Task: estimate the DFT-HSE06 result for lanthanum scandate (R3c).
Answer: calculated energy band gap 5.88 eV
Experimentally, LaScO3 (Pnma) has a band gap of 6.0 eV (onset of optical conductivity).

Q: What does DFT-HSE06 give for K2N2Cl (C2/m)?
A: The calculated energy band gap is 0.00 eV.

Task: estimate the DFT-PBEsol result for scandium(III) selenide (Pnma) (+4.5% (001) biaxial strain) (remark: doubtful: the gap is so narrow that the bands may be crossed or inverted).
Answer: calculated energy band gap 0.07 eV
As measured, unstrained Sc2Se3 (Fddd) has a band gap of 2.13 eV.

Task: estimate the HSE03 result for luzonite (Cu3AsS4) (remark: doubtful).
Answer: calculated energy band gap 0.96 eV
Experiment gives it a band gap of 1.2 eV.

Q: What does DFT-PBEsol give for DyMn2GeSi (I4mm)?
A: The calculated energy band gap is 0.00 eV.

Q: What does DFT-PBEsol give for Ir4P4TeSe3 (R3) (in the Ir4As4TeSe3 lattice)?
A: The calculated energy band gap is 1.20 eV.

Q: What does DFT (LDA) give for CdHgZn2Te4 (P3m1)?
A: The calculated energy band gap is 0.37 eV.

Task: estimate the DFT-PBEsol result for YHfNi4Ga2 (P-6m2).
Answer: calculated energy band gap 0.00 eV